Simulation summary

| crystal | symmetry | system | method | remark | result | observed |
|---|---|---|---|---|---|---|
| Y2CoMnO6 | P21/c | (010) surface, 5.6 Å film | HSE | - | conduction band minimum below the vacuum level 4.29 eV | - |
| TaCuZn2 | P4/mmm | - | GGA-PBEsol | - | V/N 13.9 A^3/atom | - |
| La6AgIn5 | - | slab cut parallel to the (010) plane, approximately 8 Å thick, {110} in cubic notation, with tin replacing the outermost indium | r²SCAN | - | electronic density of states near the Fermi level (within about 0.2 eV) 1.054 states/eV per atom | - |
| ThTlAuSeS2 | Cmcm | - | GGA-PBEsol | - | mean S–neighbor distance (3 nearest neighbors) 2.676 Å | - |
| (100) TiFe2Co5 surface | I4/mmm | 3.9 Å thick layer | r²SCAN | doubtful | average nearest-neighbor distance ⟨dNN⟩ 2.374 Å; vertical distance between the film's topmost and bottommost nuclei 2.677 Å; smallest interatomic separation 2.338 Å | - |
| (010) Nb2WRuO8 surface | Cmmm | 6.9 Å thick layer | HSE | - | calculated energy band gap 0.00 eV | - |
| (110) BaInTaO5 surface | C2/c | 11.0 Å thick layer | r²SCAN | - | IP 5.50 eV | - |
| USb2O6 | C2/m | - | r2SCAN+D3(BJ) | - | length of lattice vector a 13.57 Å; b lattice parameter 3.978 Å; c lattice constant 5.090 Å; D_calc 7.194 g/cm3; average nearest-neighbor distance ⟨dNN⟩ 1.935 Å; ∠(a, c) of the conventional cell 104.0 deg | a = 13.49, b = 4.003, c = 5.142 Å (crystal structure determination, on the paper's own axes) |
| (100) Au3Ag6In2 surface | C2/m | 8.7 Å thick layer | r²SCAN | doubtful | electronic density of states near the Fermi level (within about 0.2 eV) 0.251 states/eV per atom | - |
| SnHg3S4 | I-42m | In-for-Sn substitution, 1/4 substitution | r²SCAN | - | energy of substitution -0.82 eV | - |
| SrYO | C2/m | - | GGA-PBEsol | - | electronic density of states near the Fermi level (within about 0.4 eV) 0.771 states/eV per atom | - |
| AgCu2GaS4 | I-42m | As-for-S substitution, 1/16 substitution | HSE | - | energy of substitution 0.87 eV | - |